Sc5Ir [C2/m] by GGA-PBEsol => theoretical energy band gap 0.00 eV
ordered Sc<sub>0.25</sub>In<sub>0.25</sub>Ga<sub>0.5</sub>N [#156] by DD-PBE0 => theoretical energy band gap 2.30 eV
InS [P-6m2], on the lattice of InSe by r²SCANh => theoretical energy band gap 1.38 eV; vs expt.: unstrained InS (Pnnm): band gap = 1.9 eV (single crystal, 300 K, optical measurements)
In2Al3GaAs4P2 [Cm] by evGW@r²SCAN => theoretical energy band gap 1.67 eV
BaPt3Cu2 [P6/mmm] by rSCAN => theoretical energy band gap 0.00 eV
RbTl<sub>2</sub>InBr<sub>4</sub> [#10] by DD-r²SCANH => theoretical energy band gap 3.49 eV
ordered In<sub>0.5</sub>Al<sub>0.5</sub>P [#115], biaxially strained by +1.5% in the (100) plane by r²SCANh => theoretical energy band gap 2.14 eV; vs expt.: In0.5Al0.5P (alloy, F-43m): smallest direct gap = 2.69 eV (film, 5 K)
Na<sub>2</sub>TiCl<sub>6</sub> [#164] by HSE => theoretical energy band gap 3.30 eV
LaSc2Ga3 [P4/mmm] by HSE => theoretical energy band gap 0.00 eV
GeAs<sub>2</sub>STe<sub>3</sub> [#160] by r²SCAN => theoretical energy band gap 0.00 eV
ordered SnS<sub>0.25</sub>Se<sub>0.75</sub> [#47], constrained to the Pb<sub>4</sub>SSe<sub>3</sub> lattice by GGA-PBEsol => theoretical energy band gap 0.00 eV; vs expt.: unstrained SnS0.25Se0.75 (alloy, Pnma): band gap = 0.94 eV (300 K)
ZrTi<sub>2</sub>O [#74] by PBEsol+DMFT => theoretical energy band gap 0.00 eV
HInS2 [R3m] by r²SCAN => theoretical energy band gap 2.49 eV
epsilon-InSe, +2.4% (0001) biaxial strain, out-of-plane dimension fixed by r²SCANh => theoretical energy band gap 0.92 eV; vs expt.: unstrained InSe (P-6m2): band gap = 1.31 eV (4 K, near-band-edge photoluminescence peak)
GaAl5Sb5As [Cm] by DD-r²SCANH => theoretical energy band gap 1.61 eV
TaNbRuCu [#10] by WC => theoretical energy band gap 0.00 eV